Computed values

We ran PBEsol on WVRu$_{6}$ [P$\bar{6}$m2, #187] and found that its elastic constant C33 is 581.8 GPa, its elastic constant C44 is 157.9 GPa, its Poisson's ratio (Hill average) is 0.291, its longitudinal speed of sound in a polycrystal is 6.433 km/s, its transverse speed of sound in a polycrystal is 3.495 km/s and its elastic Debye temperature is 486.4 K.

We ran PBEsol on LaAg$_{2}$InO$_{4}$ [P$\bar{3}$m1, #164] and found that its elastic constant C33 is 234.8 GPa, its elastic constant C44 is 8.32 GPa and its Poisson's ratio (Hill average) is 0.406.

When In2Ga2AlAs5 [I-4m2] is calculated with PBEsol, the elastic constant C33 is 94.91 GPa, the elastic constant C44 is 43.96 GPa, the Poisson's ratio (Hill average) is 0.272, the Vickers hardness (empirical estimate) is 5.183 GPa, the longitudinal speed of sound in a polycrystal is 4.604 km/s and the transverse speed of sound in a polycrystal is 2.578 km/s.

When Hf$_{2}$SSe$_{2}$Te [P3m1, #156] is calculated with rVV10, the elastic constant C33 is 42.46 GPa, the elastic constant C44 is 10.57 GPa and the Poisson's ratio (Hill average) is 0.242.

When CuSnP$_{2}$ [I$\bar{4}$2d, #122] is calculated with PBEsol, the elastic constant C33 is 107.0 GPa, the elastic constant C44 is 28.73 GPa and the Poisson's ratio (Hill average) is 0.394.

We ran rVV10 on Zr4S5Te3 [P3m1] and found that its elastic constant C33 is 39.72 GPa, its elastic constant C44 is 6.99 GPa and its Poisson's ratio (Hill average) is 0.284.

When Cs$_{2}$Ca$_{2}$AsSb [P4mm, #99] is calculated with PBEsol, the elastic constant C33 is 30.41 GPa, the elastic constant C44 is 6.27 GPa, the Poisson's ratio (Hill average) is 0.275, the longitudinal speed of sound in a polycrystal is 2.936 km/s, the transverse speed of sound in a polycrystal is 1.635 km/s and the elastic Debye temperature is 160.0 K.

When YScIn$_{2}$N$_{4}$ [I$\bar{4}$m2, #119] is calculated with PBEsol, the elastic constant C33 is 314.1 GPa, the elastic constant C44 is 116.6 GPa, the Poisson's ratio (Hill average) is 0.262, the longitudinal speed of sound in a polycrystal is 6.779 km/s, the transverse speed of sound in a polycrystal is 3.849 km/s and the elastic Debye temperature is 545.5 K.

We ran HSE06 on Co$_{2}$TaSi$_{3}$ [P$\bar{4}$m2, #115] and found that its elastic constant C33 is 339.5 GPa, its elastic constant C44 is 95.74 GPa, its Poisson's ratio (Hill average) is 0.307, its longitudinal speed of sound in a polycrystal is 6.449 km/s, its transverse speed of sound in a polycrystal is 3.400 km/s and its elastic Debye temperature is 473.1 K.

When La2RhNiB2N2 [P-4m2] is calculated with PBEsol, the elastic constant C33 is 287.8 GPa, the elastic constant C44 is 71.38 GPa, the Poisson's ratio (Hill average) is 0.308, the longitudinal speed of sound in a polycrystal is 6.009 km/s, the transverse speed of sound in a polycrystal is 3.167 km/s and the elastic Debye temperature is 446.8 K.

When V$_{4}$Rh [I4/m, #87] is calculated with PBEsol, the elastic constant C33 is 355.4 GPa, the elastic constant C44 is 77.70 GPa, the Poisson's ratio (Hill average) is 0.323, the longitudinal speed of sound in a polycrystal is 6.639 km/s, the transverse speed of sound in a polycrystal is 3.393 km/s and the elastic Debye temperature is 482.4 K.

We ran rev-vdW-DF2 on Mg$_{2}$SeCl$_{2}$ [P$\bar{3}$m1, #164] and found that its elastic constant C33 is 34.17 GPa, its elastic constant C44 is 7.87 GPa and its Poisson's ratio (Hill average) is 0.261.

We ran PBEsol on Au4Ge4Bi3Sb [P3m1] and found that its elastic constant C33 is 86.29 GPa, its elastic constant C44 is 32.80 GPa, its highest zone-centre vibration of the computed cell is 159.9 cm⁻¹, its Poisson's ratio (Hill average) is 0.399, its longitudinal speed of sound in a polycrystal is 2.773 km/s and its transverse speed of sound in a polycrystal is 1.139 km/s.

When Sc$_{2}$PBi [P6$_{3}$/mmc, #194] is calculated with HSE06, the elastic constant C33 is 140.6 GPa, the elastic constant C44 is 68.61 GPa and the Poisson's ratio (Hill average) is 0.257.

When RbNa$_{2}$P [R$\bar{3}$m, #166] is calculated with PBEsol, the elastic constant C33 is 11.85 GPa, the elastic constant C44 is 7.69 GPa, the Poisson's ratio (Hill average) is 0.194, the longitudinal speed of sound in a polycrystal is 3.477 km/s, the transverse speed of sound in a polycrystal is 2.143 km/s and the elastic Debye temperature is 229.7 K.

We ran PBEsol on V2Ir3Ga [P4/mmm] and found that its elastic constant C33 is 385.6 GPa, its elastic constant C44 is 137.2 GPa, its Poisson's ratio (Hill average) is 0.301, its longitudinal speed of sound in a polycrystal is 5.420 km/s, its transverse speed of sound in a polycrystal is 2.890 km/s and its elastic Debye temperature is 403.1 K.

When Y$_{3}$Si$_{2}$N$_{3}$O$_{4}$ [I$\bar{4}$m2, #119] is calculated with PBEsol, the elastic constant C33 is 282.8 GPa, the elastic constant C44 is 157.2 GPa, the Poisson's ratio (Hill average) is 0.260, the longitudinal speed of sound in a polycrystal is 8.298 km/s, the transverse speed of sound in a polycrystal is 4.725 km/s and the elastic Debye temperature is 717.1 K.

We ran PBEsol on CaLiBi [I4/mmm, #139] and found that its elastic constant C33 is 70.65 GPa, its elastic constant C44 is 14.23 GPa, its Poisson's ratio (Hill average) is 0.254, its longitudinal speed of sound in a polycrystal is 3.344 km/s, its transverse speed of sound in a polycrystal is 1.921 km/s and its elastic Debye temperature is 212.0 K.

We ran optPBE-vdW on LaAgN [P4/nmm, #129] and found that its elastic constant C33 is 133.1 GPa, its elastic constant C44 is 42.13 GPa, its Poisson's ratio (Hill average) is 0.269, its longitudinal speed of sound in a polycrystal is 4.453 km/s, its transverse speed of sound in a polycrystal is 2.502 km/s and its elastic Debye temperature is 310.5 K.

We ran r2SCAN on GaSiP [R3m, #160] and found that its elastic constant C33 is 205.7 GPa, its elastic constant C44 is 51.68 GPa, its Poisson's ratio (Hill average) is 0.222, its Vickers hardness (empirical estimate) is 9.243 GPa, its longitudinal speed of sound in a polycrystal is 6.963 km/s and its transverse speed of sound in a polycrystal is 4.162 km/s.

When calcite-type magnesium carbonate (under an applied pressure of 10 GPa) is calculated with r2SCAN, the elastic constant C33 is 214.8 GPa, the elastic constant C44 is 80.54 GPa, the Poisson's ratio (Hill average) is 0.273, the longitudinal speed of sound in a polycrystal is 9.367 km/s, the transverse speed of sound in a polycrystal is 5.233 km/s and the elastic Debye temperature is 847.0 K. Experimentally, MgCO3 (R-3c) at ambient pressure has a C33 of 153.7 GPa (Brillouin spectroscopy) and a Debye temperature of 746.8 K (single crystal, 298 K, from elastic constants, Hill average from single-crystal elastic constants, ultrasonic pulse). Experimentally, MgCO3 (calcite type, R-3c) at ambient pressure has a longitudinal speed of sound of 8.241 km/s (298 K, Hill average of single-crystal stiffnesses, ultrasonic pulse). Experimentally, MgCO3 (magnesite, R-3c) at ambient pressure has a C44 of 54.8 GPa (298 K), a Poisson's ratio of 0.247 and a transverse speed of sound of 4.75 km/s.

When WC-type niobium mononitride (under an applied pressure of 7.5 GPa) is calculated with PBEsol, the elastic constant C33 is 862.1 GPa, the elastic constant C44 is 251.9 GPa, the Poisson's ratio (Hill average) is 0.233, the longitudinal speed of sound in a polycrystal is 9.013 km/s, the transverse speed of sound in a polycrystal is 5.321 km/s and the elastic Debye temperature is 803.6 K. In experiments on NbN (hexagonal epsilon-NbN, P63/mmc) at ambient pressure, the Poisson's ratio is 0.272 (ceramic, 300 K, ultrasonic interferometry), the longitudinal speed of sound is 8.77 km/s (ceramic, 300 K, ultrasonic interferometry) and the transverse speed of sound is 4.91 km/s (ceramic, 300 K, ultrasonic interferometry). In experiments on NbN (phase not stated) at ambient pressure, the Debye temperature is 309 K.

When RuPdNi$_{2}$Si$_{2}$ [P4mm, #99] is calculated with PBEsol, the elastic constant C33 is 369.6 GPa, the elastic constant C44 is 94.28 GPa, the Drude plasma energy (mean over directions) is 2.324 eV, the Drude plasma energy (in the basal plane) is 2.104 eV, the Drude plasma energy (along c) is 2.712 eV and the resistivity times mean free path, ρλ (mean over directions) is 25.99 10⁻¹⁶ Ω m².

When Rh$_{3}$Ga [P6$_{3}$/mmc, #194] is calculated with PBEsol, the elastic constant C33 is 436.3 GPa, the elastic constant C44 is 33.67 GPa, the Poisson's ratio (Hill average) is 0.380, the longitudinal speed of sound in a polycrystal is 5.359 km/s, the transverse speed of sound in a polycrystal is 2.355 km/s and the elastic Debye temperature is 331.7 K.

We ran PBEsol on Y$_{2}$IrNiB$_{2}$N$_{2}$ [P$\bar{4}$m2, #115] and found that its elastic constant C33 is 418.7 GPa, its elastic constant C44 is 108.5 GPa, its Poisson's ratio (Hill average) is 0.277, its longitudinal speed of sound in a polycrystal is 6.554 km/s, its transverse speed of sound in a polycrystal is 3.642 km/s and its elastic Debye temperature is 530.1 K.

We ran HSE06 on Ta$_{2}$HfC$_{2}$Si [I4mm, #107] and found that its elastic constant C33 is 319.2 GPa, its elastic constant C44 is 87.28 GPa, its Poisson's ratio (Hill average) is 0.249, its longitudinal speed of sound in a polycrystal is 5.617 km/s, its transverse speed of sound in a polycrystal is 3.246 km/s and its elastic Debye temperature is 440.4 K.

We ran PBEsol on BaAl$_{2}$Se$_{4}$ [I4/m, #87] and found that its elastic constant C33 is 62.22 GPa, its elastic constant C44 is 5.59 GPa, its Poisson's ratio (Hill average) is 0.304, its longitudinal speed of sound in a polycrystal is 2.785 km/s, its transverse speed of sound in a polycrystal is 1.478 km/s and its elastic Debye temperature is 163.4 K.

We ran PBEsol on K$_{2}$NaSbO$_{4}$ [I$\bar{4}$, #82] and found that its elastic constant C33 is 23.63 GPa, its elastic constant C44 is 12.61 GPa, its Poisson's ratio (Hill average) is 0.373, its longitudinal speed of sound in a polycrystal is 3.399 km/s, its transverse speed of sound in a polycrystal is 1.532 km/s and its elastic Debye temperature is 195.2 K.

We ran PBEsol on aluminum diboride [P6/mmm, #191] and found that its elastic constant C33 is 397.4 GPa, its elastic constant C44 is 45.87 GPa and its Poisson's ratio (Hill average) is 0.231.

We ran PBEsol on TiNbCuAl$_{3}$ [R3m, #160] and found that its elastic constant C33 is 299.7 GPa, its elastic constant C44 is 107.4 GPa, its Poisson's ratio (Hill average) is 0.199, its longitudinal speed of sound in a polycrystal is 7.388 km/s, its transverse speed of sound in a polycrystal is 4.529 km/s and its elastic Debye temperature is 605.4 K.

We ran HSE06 on Zr$_{2}$PdAu$_{3}$ [P4mm, #99] and found that its elastic constant C33 is 316.1 GPa, its elastic constant C44 is 68.65 GPa and its Poisson's ratio (Hill average) is 0.329.

We ran PBEsol on Nb$_{8}$Au [I4/mmm, #139] and found that its elastic constant C33 is 273.1 GPa, its elastic constant C44 is 53.15 GPa, its Poisson's ratio (Hill average) is 0.371, its longitudinal speed of sound in a polycrystal is 5.129 km/s, its transverse speed of sound in a polycrystal is 2.319 km/s and its elastic Debye temperature is 300.1 K.